CrPt4 (P-1) / MACE-MPA-0 (machine-learned potential) / V/N 15.1 A^3/atom
MgLaYAl (F-43m) / GGA-PBEsol / V/N 26.0 A^3/atom
TiTa2NiSi4 (Pmm2) / PET-OMat-S (machine-learned potential) / V/N 14.8 A^3/atom
UPd2Ge2 (I4/mmm) / MACE-MPA-0 (machine-learned potential) / V/N 18.4 A^3/atom
InAl3P4 (Amm2), ε_biax = -2% in the (100) plane / GFN1-xTB (tight binding) / V/N 22.2 A^3/atom
TaVCo2 (P21/m), at a pressure of 4 GPa / PET-MAD-S 1.6 (machine-learned potential) / V/N 12.7 A^3/atom
HfInS2 (R-3m) / r²SCAN / V/N 24.5 A^3/atom
H3GaNF3 (Aem2), ε_biax = +2.25% in the (010) plane / WC / V/N 9.2 A^3/atom; vs measured: unstrained H3GaNF3 (Aem2): volume = 9.14 Å³/atom (diffraction)